{"compound": "TiRu4Al3", "space_group": "P4/mmm", "method": "HSE06", "calculated VBM–CBM gap [eV]": 0.00}
{"compound": "C12H10Cl2HgN2O4", "space_group": "P-1", "system": "at 2 GPa", "method": "DD-PBE0", "calculated VBM–CBM gap [eV]": 4.41}
{"compound": "tetragonal Mg2La2Sb2C", "space_group": "I4/mmm", "method": "r2SCAN-L", "calculated VBM–CBM gap [eV]": 0.00}
{"compound": "trirutile MgTa2O6", "system": "+3% uniaxial strain parallel to [110]", "method": "DD-RSH-CAM", "calculated VBM–CBM gap [eV]": 5.38, "experimental value": "unstrained MgTa2O6 (P42/mnm): band gap 4.28 eV (absorption edge in optical transmission)"}
{"compound": "cubic C4H12Br4FeAs", "space_group": "F-43m", "system": "[001], [110] shear strain component = +4.5%", "method": "HSE06+D3", "calculated VBM–CBM gap [eV]": 3.17}
{"compound": "tetragonal Sc2PtAl4Pb2", "space_group": "I4/mmm", "method": "LDA", "calculated VBM–CBM gap [eV]": 0.00}
{"compound": "C6H3I2NSe3", "space_group": "P-1", "system": "+3% uniaxial strain along [010], other dimensions held", "method": "HSE06+D3", "remark": "doubtful: the step to a band edge, which was taken from another method's bands, may not hold here", "calculated VBM–CBM gap [eV]": 0.97}
{"compound": "GaBr2", "space_group": "Cm", "system": "on the lattice of GaI2", "method": "r2SCAN+rVV10", "calculated VBM–CBM gap [eV]": 3.80}
{"compound": "tetragonal ordered Rb0.5K0.5HI2", "space_group": "I422", "system": "+3% uniaxial strain parallel to [100]", "method": "SCAN+rVV10", "calculated VBM–CBM gap [eV]": 4.20}
{"compound": "monoclinic C2As2O6S2", "space_group": "C2/c", "system": "at p = 6 GPa", "method": "r2SCAN+D3(BJ)", "calculated VBM–CBM gap [eV]": 2.01}
{"compound": "cubic Ca2Pt", "space_group": "Fm-3m", "method": "HSE06", "calculated VBM–CBM gap [eV]": 0.00}
{"compound": "Cs2RbAsF6", "space_group": "Fm-3m", "method": "HSEsol", "calculated VBM–CBM gap [eV]": 5.68}